Computed values

r2SCAN+D3(BJ) run on Bi5Sb3Se12 (space group Pm) finished: volume = 28.1 A^3/atom
DFT (r2SCAN) run on triclinic Ga2ScAlO6 (space group P1, No. 1), biaxially strained by +1% in the (100) plane finished: computed direct band gap = 3.919 eV
DFT-PBE run on Mg3ZnO4 (space group C2/m), +1% biaxial strain in the (001) plane finished: volume = 9.9 A^3/atom
DFT-PBEsol run on trigonal ordered Cd0.5Zn0.5Se0.5Te0.5 (space group P3m1, No. 156) finished: lowest zone-centre optic mode frequency (negative when imaginary) = 34.60 cm^-1
r2SCAN+D3(BJ) run on gamma-GaSe, biaxially strained by -1.2% in the (0001) plane finished: volume = 24.1 A^3/atom [experiment: unstrained GaSe (P63/mmc): volume 24.13 Å³/atom (diffraction)]
MACE-MPA-0 (machine-learned potential) run on monoclinic PtIrSi (space group Pm, No. 6) finished: E_f = -0.49 eV atom⁻¹
DFT-PBE run on rhombohedral YSc2In2N5 (space group R3m, No. 160) finished: E_f = -0.96 eV atom⁻¹
DFT (LDA) run on tetragonal ordered GeZr0.5Ti0.5O3 (space group I4mm, No. 107) finished: volume = 12.7 A^3/atom